Calculated properties

formula	symmetry	system	functional	remark	magnetic moment per atom [μB/atom]	observed
tetragonal FeGeNi₂	#123	+2% (001) biaxial strain	PBE	not the ground state	0.62	-
Mn2Co3Ni3	P-4m2	-	PBE	-	1.17	-
CoNiO₄	-	atomically thin sheet, -1% uniaxial strain along the shortest lattice vector	PBEsol	-	0.17	-
Te₂V	-	atomically thin sheet	HSE06	-	0.33	-
Li3Ni4NbO8	C2/m	spins alternating (010) planes	PBE	doubtful	0.04	-
rhombohedral FePd	#166	-2% (101̄0) biaxial strain	LDA	-	1.56	unstrained Fe0.5Pd0.5 (alloy, Fm-3m): saturation moment per atom = 1.586 μB
tetragonal Ba₂MnNiO₆	#123	+1% strain along [110], no Poisson relaxation	PBEsol	-	0.42	-
VSnSe4	P2/m	on the lattice of VSnS4	LDA	-	0.04	-